Ru3SnGeS2 in R-3m; r2SCAN (remark: the magnetic order is undecided); maximum magnetic moment on an individual atom: 0.49 μB; μ_0M_s: 0.00 T; magnitude of the spin polarisation P at the Fermi energy: 0.0 %; E(lowest non-FM order) − E(FM): -3 meV per magnetic atom
UVF6 in R-3; r2SCAN+U; maximum magnetic moment on an individual atom: 2.21 μB; μ_0M_s: 0.46 T; E(lowest non-FM order) − E(FM): 10 meV per magnetic atom
Chevrel-phase HgMo6Se8; r2SCAN (remark: the magnetic order is undecided); maximum magnetic moment on an individual atom: 0.16 μB; μ_0M_s: 0.06 T; magnitude of the spin polarisation P at the Fermi energy: 8 %; E(lowest non-FM order) − E(FM): 2 meV per magnetic atom
KNiCl3 in Pnma; r2SCAN+U; maximum magnetic moment on an individual atom: 1.65 μB; μ_0M_s: 0.00 T; E(lowest non-FM order) − E(FM): -105 meV per magnetic atom
Fe(OH)2 in Cc; r2SCAN+rVV10; maximum magnetic moment on an individual atom: 3.35 μB; μ_0M_s: 0.00 T; E(lowest non-FM order) − E(FM): -3 meV per magnetic atom [observed: Fe(OH)2 (P-3m1): ordered moment = 3.5 μB (for Fe, 10 K, neutron powder diffraction)]
FePdP in Pnma; r2SCAN; maximum magnetic moment on an individual atom: 1.52 μB; μ_0M_s: 0.00 T; magnitude of the spin polarisation P at the Fermi energy: 0.0 %; E(lowest non-FM order) − E(FM): -19 meV per magnetic atom
Ag3CuF6 in Fm-3m; r2SCAN; maximum magnetic moment on an individual atom: 1.00 μB; μ_0M_s: 0.00 T; E(lowest non-FM order) − E(FM): -63.9 meV per magnetic atom
Fe3Sb in P63/mmc; r2SCAN; maximum magnetic moment on an individual atom: 2.78 μB; μ_0M_s: 1.65 T; magnitude of the spin polarisation P at the Fermi energy: 34 %; E(lowest non-FM order) − E(FM): 46.1 meV per magnetic atom
CoSb2O6 in P42/mnm; r2SCAN+U; maximum magnetic moment on an individual atom: 2.61 μB; μ_0M_s: 0.00 T; E(lowest non-FM order) − E(FM): -4 meV per magnetic atom [observed: ordered moment = 3.3 μB (for Co, give or take 0.2, extrapolated to 0 K, by neutron diffraction)]
TlFe3S3 in P-3; r2SCAN+rVV10; maximum magnetic moment on an individual atom: 3.06 μB; μ_0M_s: 0.00 T; E(lowest non-FM order) − E(FM): -186 meV per magnetic atom
NpFeB4 in Pbam; r2SCAN (remark: the magnetic order is undecided); maximum magnetic moment on an individual atom: 2.91 μB; μ_0M_s: 0.99 T; magnitude of the spin polarisation P at the Fermi energy: 75 %
MnRhIrGe in P4/nmm; r2SCAN (remark: the magnetic order is undecided); maximum magnetic moment on an individual atom: 3.85 μB; μ_0M_s: 1.05 T; magnitude of the spin polarisation P at the Fermi energy: 91 %; E(lowest non-FM order) − E(FM): 1 meV per magnetic atom
CrMn3B4 in Pm; PBE; maximum magnetic moment on an individual atom: 1.77 μB; μ_0M_s: 1.04 T; magnitude of the spin polarisation P at the Fermi energy: 38 %; E(lowest non-FM order) − E(FM): 34 meV per magnetic atom
K2ZnMnF6 in Fm-3m; r2SCAN; maximum magnetic moment on an individual atom: 4.21 μB; μ_0M_s: 0.00 T; E(lowest non-FM order) − E(FM): -4 meV per magnetic atom
WMnP2 in P63/mmc; r2SCAN; maximum magnetic moment on an individual atom: 2.71 μB; μ_0M_s: 0.00 T; magnitude of the spin polarisation P at the Fermi energy: 0.0 %; E(lowest non-FM order) − E(FM): -31 meV per magnetic atom
CoB2O3F2 in R32; r2SCAN+U+rVV10; maximum magnetic moment on an individual atom: 2.56 μB; μ_0M_s: 0.00 T; E(lowest non-FM order) − E(FM): -7 meV per magnetic atom
VFe2Ru in P4mm; r2SCAN; maximum magnetic moment on an individual atom: 3.09 μB; μ_0M_s: 1.12 T; magnitude of the spin polarisation P at the Fermi energy: 31 %; E(lowest non-FM order) − E(FM): 10 meV per magnetic atom
Ba3TiTe5 in P63/mcm; PBE; maximum magnetic moment on an individual atom: 0.50 μB; μ_0M_s: 0.00 T; magnitude of the spin polarisation P at the Fermi energy: 0.0 %; E(lowest non-FM order) − E(FM): -18 meV per magnetic atom
Np2Pt2In in P4/mbm; r2SCAN; maximum magnetic moment on an individual atom: 3.50 μB; μ_0M_s: 0.00 T; magnitude of the spin polarisation P at the Fermi energy: 0.0 %; E(lowest non-FM order) − E(FM): -26 meV per magnetic atom
Ba6Co5NbO17 in P1; r2SCAN+U (remark: the magnetic order is undecided); maximum magnetic moment on an individual atom: 2.90 μB; μ_0M_s: 0.23 T; E(lowest non-FM order) − E(FM): 0.0 meV per magnetic atom
Rb2PaWO6 in I4/mmm; r2SCAN+U; maximum magnetic moment on an individual atom: 0.41 μB; μ_0M_s: 0.00 T; E(lowest non-FM order) − E(FM): -24 meV per magnetic atom
CrPaTcO6 in P312; r2SCAN+U; maximum magnetic moment on an individual atom: 2.39 μB; μ_0M_s: 0.00 T; E(lowest non-FM order) − E(FM): -56 meV per magnetic atom
Cr2F5 in C2/c; r2SCAN+U+rVV10; maximum magnetic moment on an individual atom: 3.06 μB; μ_0M_s: 0.00 T; E(lowest non-FM order) − E(FM): -8 meV per magnetic atom [observed: ordered moment = 2.66 μB (for Cr, 2 K, neutron powder diffraction)]
RbPdCrF6 in F-43m; r2SCAN; maximum magnetic moment on an individual atom: 2.47 μB; μ_0M_s: 0.43 T; E(lowest non-FM order) − E(FM): 22 meV per magnetic atom